DFT results

Within rev-vdW-DF2, a free-standing 2D crystal of Bi₂SbGaTe₆ (Cm, monoclinic) (2 layers) is found to have a calculated minimum direct energy gap of 0.460 eV. As measured, bulk GeS (Pnma) has a smallest direct gap of 1.6 eV (single crystal, room-temperature absorption). Within r²SCAN, a free-standing 2D crystal of alpha-GeS (3 layers) is found to have a calculated minimum direct energy gap of 1.619 eV. The (100) surface of HfGeO4 (Cmmm) (9.7 Å film) was studied in GGA-PBEsol, where its calculated minimum direct energy gap equals 0.755 eV. the Cu₂GaAlO₄ (112̄0) surface (P3̄m1, trigonal) (4.4 Å film) was studied in GGA-PBEsol, where its calculated minimum direct energy gap equals 0.822 eV. In the lab, bulk ZnSe (cubic, F-43m) shows a band gap of 2.67 eV (300 K). the ZnSe (110) surface (12.2 Å film) was studied in HSE, where its calculated minimum direct energy gap equals 2.691 eV. Within HSE06@PBE, GaAlN₂ (P3m1, trigonal) is found to have a calculated minimum direct energy gap of 4.219 eV. Experimentally, bulk PbO (P4/nmm) has a smallest direct gap of 2.84 eV (300 K, optical absorption). Within HSE06@PBE, a free-standing 2D crystal of PbO (Pmn2₁, orthorhombic) (1 layer) is found to have a calculated minimum direct energy gap of 3.209 eV. The (110) surface of Ge7Si (C2/m) (13.0 Å film, hydrogen-capped) was studied in HSE06@PBE, where its calculated minimum direct energy gap equals 1.137 eV. the GeSi₂N₄ (010) surface (P2₁/m, monoclinic) (4.4 Å film) was studied in HSE06@PBE, where its calculated minimum direct energy gap equals 2.024 eV. Within GGA-PBE, Ga₂Al₃As₄Sb (R3m, rhombohedral) (remark: doubtful: the gap is so narrow that the bands may be crossed or inverted) is found to have a calculated minimum direct energy gap of 0.112 eV. SrCaF₄ (R3̄m, rhombohedral) was studied in HSE06@PBE, where its calculated minimum direct energy gap equals 9.345 eV. Measurements on GaAlO3 (alloy, R-3c) find a band gap of 6.45 eV (film, XPS energy-loss onset). the beta-GaAlO₃ (100) surface (17.9 Å film) was studied in GGA-PBE, where its calculated minimum direct energy gap equals 3.150 eV. Within DFT-LDA, the BeZnO₂ (112̄0) surface (P3m1, trigonal) (8.9 Å film) is found to have a calculated minimum direct energy gap of 2.716 eV. As measured, AlGa2N3 (alloy, P63mc) has a band gap of 4.09 eV (film, photoluminescence peak). A free-standing 2D crystal of AlGa₂N₃ (Fmm2, orthorhombic) (3 layers) was studied in r²SCAN, where its calculated minimum direct energy gap equals 2.578 eV. Within GGA-PBE, the Sc₂InN₃ (010) surface (Immm, orthorhombic) (9.1 Å film) is found to have a calculated minimum direct energy gap of 1.355 eV. When GeO2 (rutile, P42/mnm) is measured, the band gap is 4.68 eV. GeO₂ (C222₁, orthorhombic) was studied in GGA-PBEsol, where its calculated minimum direct energy gap equals 3.451 eV.